CoBi₂GeO₆ in R3 | r2SCAN (remark: doubtful: it includes the strain energy of another functional's geometry) | E_form: -1.41 eV per atom
YTaO₄ (yttrium tantalate) in P2₁/c | PBEsol | E_form: -3.26 eV per atom [experimental value: YTaO4 (M' monoclinic, P2/c): formation enthalpy -2067 kJ/mol (powder, 298 K, oxide melt solution calorimetry with literature oxide enthalpies)]